compound, space group, system, functional, remark, result, measured
tetragonal Rb2LaReN4, "I-4, no. 82", at the lattice parameters of K2LaReN4, TM, -, calculated band gap 1.95 eV, -
2Ha-TaSe2, -, "ε_[1-100] = -2.4%, uniaxial", r²SCAN+D3(BJ), -, average volume per atom 22.0 Å^3/atom, unstrained TaSe2 (P63/mmc): volume 21.58 Å³/atom (diffraction)
Ag2CuRu2, I4/mmm, -, hybrid DFT (HSE06), -, E_f 0.26 eV per atom, -
orthorhombic SnSi5Ge6, "C222, no. 21", -, GFN1-xTB (tight binding), -, frequency of the lowest Γ-point optical mode (negative values denote imaginary frequencies) 52.40 cm-1, -
tetragonal NbMnPt4Al2, "P4/mmm, no. 123", -, PET-OMat-S (machine-learned potential), not the ground state, "arithmetic mean of the Voigt and Reuss shear moduli 55.96 GPa; Young's modulus E in the Hill approximation 152.1 GPa; max. Γ phonon freq. (computed cell) 305.7 cm-1; νH 0.359; speed of sound (longitudinal, polycrystalline) 4.364 km s⁻¹; transverse sound velocity vt of the polycrystalline aggregate 2.046 km s⁻¹", -
orthorhombic KAgO2, "Pmmm, no. 47", "(001) biaxial strain, ε∥ = -3%, ε⊥ = 0", AM05, -, average electron effective mass 0.69 m_e, -
orthorhombic ordered Hf1.5Ti0.5Au3, "Amm2, no. 38", -, DFT (r2SCAN), -, E_f -0.54 eV per atom, -
orthorhombic AuPd4, "Immm, no. 71", -, RPA@r²SCAN, -, energy relative to the I4/mmm phase -6.14 meV atom⁻¹, -
tetragonal BaPdPb3, "I4mm, no. 107", -, DFT-PBEsol, doubtful, density of states within about 0.2 eV of the Fermi energy 0.365 states/eV per atom, -
monoclinic TiV3O8, "Pm, no. 6", -, HSEsol, -, largest local magnetic moment (spin contribution) 1.051 Bohr magnetons, -
Fe3Mn2, I4/mmm, -, MEAM (force field), -, arithmetic mean of the Voigt and Reuss shear moduli 69.70 GPa; Young's modulus E in the Hill approximation 182.0 GPa; elastic constant C11 210.4 GPa; elastic constant C12 130.7 GPa; elastic constant C13 126.5 GPa; elastic constant C33 217.7 GPa, -
trigonal In5AlP3Sb3, "P3m1, no. 156", -, DFT (r2SCAN), -, calculated band gap 0.00 eV, -
CuAu-ordered GaP0.5As0.5, -, "(001) biaxial strain, ε = -1%", r²SCAN+rVV10, -, average volume per atom 21.1 Å^3/atom, -
trigonal Fe3Cu2, "P-3m1, no. 164", -, EAM (force field), -, "elastic constant C44 7.77 GPa; νH 0.433; speed of sound (longitudinal, polycrystalline) 4.747 km s⁻¹; transverse sound velocity vt of the polycrystalline aggregate 1.630 km s⁻¹; Debye temperature derived from elastic moduli 229.1 K", -
trigonal ordered Mg0.25Cd0.25Hg0.5S, "P3m1, no. 156", -, MACE-MPA-0 (machine-learned potential), -, frequency of the lowest Γ-point optical mode (negative values denote imaginary frequencies) 16.40 cm-1, -
cubic RbBaP, "F-43m, no. 216", at the lattice parameters of KBaP, hybrid DFT (HSE06), -, calculated band gap 1.73 eV, -
triclinic ordered CdSe0.5S0.25Te0.25, "P1, no. 1", "P1 configuration, 80% heteroatomic pairs", Stillinger-Weber (force field), -, "arithmetic mean of the Voigt and Reuss shear moduli 29.39 GPa; Young's modulus E in the Hill approximation 74.20 GPa; max. Γ phonon freq. (computed cell) 347.7 cm-1; energy per atom referenced to the Cm atomic arrangement -6.229 meV atom⁻¹; νH 0.263; speed of sound (longitudinal, polycrystalline) 4.035 km s⁻¹", -
cubic ordered Be3Cd0.5Hg0.5Te4, "F-43m, no. 216", -, DFT-PBEsol, doubtful, low-frequency dielectric constant 10.6, -
rhombohedral Na3ScCl6, "R3, no. 146", -, hybrid DFT (HSE06), doubtful, average electron effective mass 5.75 m_e, -
tetragonal Al7NSb6, "I-4m2, no. 119", -, mBEEF, -, average electron effective mass 0.33 m_e, -
tetragonal HfCo4Zn2Ge, "P4/mmm, no. 123", at the lattice parameters of HfRu4Zn2Ge, vdW-DF2, -, net magnetization 0.13 μB/atom, -
orthorhombic Sr4Ag3Ga, "Pmm2, no. 25", at the lattice parameters of Sr4Zn3Ga, DFT (r2SCAN), -, average distance from each atom to its closest neighbor 2.977 Å; ⟨d⟩ from the Ag site to its 2 NNs 2.704 Å, -
Zr2NbSi2, P4/mbm, -1.2% uniaxial strain along [110], rev-vdW-DF2, -, density of states within about 0.2 eV of the Fermi energy 0.418 states/eV per atom, -
tetragonal ScAgIn2, "P4/mmm, no. 123", "P4/mmm configuration, 67% heteroatomic pairs", DFT (r2SCAN), -, density of states within about 0.4 eV of the Fermi energy 0.515 states/eV per atom, -